Computed values

With PBEsol, we obtain for ThFePb (space group P-62m) a total magnetic moment per atom of 0.23 μB/atom.
With PBEsol, we obtain for the (110) face of D03-ordered triiron aluminide (4.0 Å film) a total magnetic moment per atom of 1.63 μB/atom.
Calculations on PtNi2 (space group Immm) with PBE yield a total magnetic moment per atom of 0.56 μB/atom.
With PBE, we obtain for the (110) face of RuFe (space group Pm-3m) (6.3 Å film) a total magnetic moment per atom of 1.60 μB/atom.
Calculations on B2 CoFe (space group Pm-3m) with PBE yield a total magnetic moment per atom of 2.27 μB/atom. As measured, it has a net moment of 2.42 μB/atom (at room temperature, by vibrating sample magnetometry, on an annealed powder).
With WC, we obtain for LCO (space group P4/mmm) a total magnetic moment per atom of 0.59 μB/atom.
With PBE, we obtain for Mn2AsPO8 (space group Amm2) a total magnetic moment per atom of 0.67 μB/atom.
Calculations on gadolinium aluminate (space group R-3c) with PW91 yield a total magnetic moment per atom of 1.40 μB/atom.
Calculations on an ultrathin sheet of InFe3O4Cl4 with HSE03 (remark: not the ground state) yield a total magnetic moment per atom of 1.25 μB/atom.
With r²SCAN, we obtain for nickel gallium sulfide (space group P-3m1) (remark: not the ground state) a total magnetic moment per atom of 0.29 μB/atom.
With PW91, we obtain for a (111) film of Co (about 8 Å thick, with Pd for the outermost Co) a total magnetic moment per atom of 0.95 μB/atom.
Calculations on the (100) face of NbCrC (space group P4/nmm) (4.6 Å film) with PBEsol (remark: doubtful) yield a total magnetic moment per atom of 0.25 μB/atom.